DFT results

Formula	Space group	Case	Theory	Remark	Result	expt.
Co3PdTe4	P2/m	-	DFT (LDA)	doubtful	electronic DOS in a window of about ±0.2 eV centered on the Fermi energy 0.953 states/eV per atom	-
cubic CdS	No. 216	-	optB88-vdW	-	compression modulus 58 GPa	CdS (greenockite, P63mc): bulk modulus 62.7 GPa (single crystal, 298 K, adiabatic)
Al3B3N4Sb2	No. 38	-	PBE+D3(BJ)	doubtful	electronic DOS in a window of about ±0.4 eV centered on the Fermi energy 0.224 states/eV per atom	-
Ta2WMoSi8	Cmm2	-	DFT (PBEsol)	-	ΔHf -0.51 eV/atom	-
InGaZnO4	R3m	-	HSEsol	-	calculated E_gap 2.88 eV	InGaZnO4 (R-3m): band gap 3.27 eV (powder, optical gap)
lead tin selenide (Pb5SnSe6)	No. 10	biaxially strained by +1.6% in the (010) plane, cell otherwise fixed	hybrid DFT (HSE06)	-	calculated E_gap 0.50 eV	-
yttrium aluminum oxide (YAl3O6)	No. 146	-	DFT (r2SCAN)	-	ΔHf -3.43 eV/atom	-
SnGe5O3Se3	-	2D sheet	HSEsol	doubtful	ionisation energy 5.62 eV	-
VHfCN	No. 123	-	DFT (r2SCAN)	-	electronic DOS in a window of about ±0.2 eV centered on the Fermi energy 0.402 states/eV per atom; Fermi-surface average of vF 4.311 10⁵ m/s; electron spin polarization in an energy window around EF 59.79 %	-
tantalum tungsten molybdenum selenide (Ta2WMoSe8)	No. 25	(010) in-plane biaxial strain of +3.6%	DFT (LDA)	-	cell volume per atom 21.4 A^3/atom	-
Hf3Ta2Se8Te2	No. 156	-	PBE+D3(BJ)	-	electronic DOS in a window of about ±0.4 eV centered on the Fermi energy 0.382 states/eV per atom	-
Cr3FeSi4	R3	+1.2% biaxial strain in the (0001) plane	DFT (PBE)	-	magnetic moment 0.36 μB per atom	-
rubidium nickel sulfide (Rb2Ni3S4)	No. 69	under uniaxial strain of -0.75% in the [010] direction	PET-OMat-S+D3(BJ) (machine-learned potential)	-	cell volume per atom 21.2 A^3/atom	-
TiNbO4	Cmmm	-3% biaxial strain in the (100) plane, other dimensions held	PET-OMAD-S (machine-learned potential)	-	E(ε) − E(0) 40.11 meV/atom; mean in-plane normal stress in the tension-positive convention -21.18 GPa	-
Mo2NbCN2	No. 156	-	DFT (r2SCAN)	-	electronic DOS in a window of about ±0.2 eV centered on the Fermi energy 0.327 states/eV per atom	-
zinc tin nitride (ZnSnN2)	No. 216	-	DFT (PBEsol)	-	energy relative to the R3m ordering 10.42 meV/atom	-
Ni2GeSi	No. 31	under uniaxial strain of -1% in the [010] direction	DFT (PBEsol)	-	longest Ge–neighbour distance in the first coordination sphere 2.743 Å; mean transverse strain ε_trans 0.337 %	-
rutile TaO2	No. 136	(001) in-plane biaxial strain of +0.5%	PET-MAD-S 1.6 (machine-learned potential)	-	cell volume per atom 11.7 A^3/atom	unstrained TaO2 (I41/a): volume 11.31 Å³/atom (diffraction)
titanium niobium nitride (TiNbN2)	No. 10	-	DFT (r2SCAN)	-	lattice parameter a 5.356 Å; unit-cell edge length b 3.042 Å; length of lattice vector c 7.464 Å; D_calc 6.914 g/cm3; mean nearest-neighbor separation 2.138 Å; conventional-cell β 90.77 deg	-
cobalt platinum iridium silicide (Co2PtIrSi4)	No. 6	-	DFT (PBEsol)	-	⟨dNN⟩ (Ir site, 10-fold coordination) 2.605 Å	-
SnPtSSe3	-	2D sheet	DFT (PBE)	-	CBM effective mass 0.49 m_e	-
K2GeF6	No. 164	-	DFT (r2SCAN)	-	calculated smallest direct gap 7.295 eV	-
scandium niobium boride (ScNbB4)	No. 191	-	DFT (r2SCAN)	-	compression modulus 243 GPa	-
hafnium zirconium sulfide (HfZrS4)	No. 12	(100) in-plane biaxial strain of +0.5%	PET-OMat-S+D3(BJ) (machine-learned potential)	-	cell volume per atom 21.8 A^3/atom	-
tetragonal perovskite PbTiO3	-	under uniaxial strain of +0.75% in the [110] direction	DFT (PBE)	-	lattice parameter a 3.857 Å; length of lattice vector c 4.721 Å; D_calc 7.166 g/cm3; mean nearest-neighbor separation 1.995 Å; shortest center-to-vertex distance in the Ti coordination polyhedron 1.746 Å; longest Ti–neighbour distance in the first coordination sphere 1.746 Å	unstrained PbTiO3 (P4mm): density 7.78 g/cm³ (ceramic); unstrained PbTiO3 (tetragonal perovskite, P4mm): a = 3.902, c = 4.143 Å
RuFe2Pt intermetallic	No. 123	under uniaxial strain of -0.8% in the [110] direction	DFT (PBEsol)	-	calculated E_gap 0.00 eV	-
vanadium titanium silicide (VTiSi2)	No. 65	under uniaxial strain of -1.5% in the [001] direction	DFT (PBEsol)	-	calculated E_gap 0.00 eV	-
PbSrZrSnO6	No. 123	-	DFT (PBEsol)	-	lattice parameter a 4.112 Å; length of lattice vector c 16.36 Å; D_calc 7.212 g/cm3; mean nearest-neighbor separation 2.211 Å	-
CuAlTi2O6	R3	-0.75% biaxial strain in the (0001) plane	AM05+U	doubtful	CBM effective mass 3.84 m_e	-
Bi4AsO4Br	No. 12	(001) in-plane biaxial strain of -1%	DFT (PBE)	-	E(ε) − E(0) 1.749 meV/atom; mean in-plane normal stress in the tension-positive convention -1.245 GPa	-
gallium aluminum nitride (GaAl3N4)	No. 215	-	revPBE	-	cell volume per atom 11.1 A^3/atom	-
Ga3BP3Sb	P3m1	-	DFT (PBE)	doubtful: it includes the strain energy of another functional's geometry	ΔHf 0.01 eV/atom	-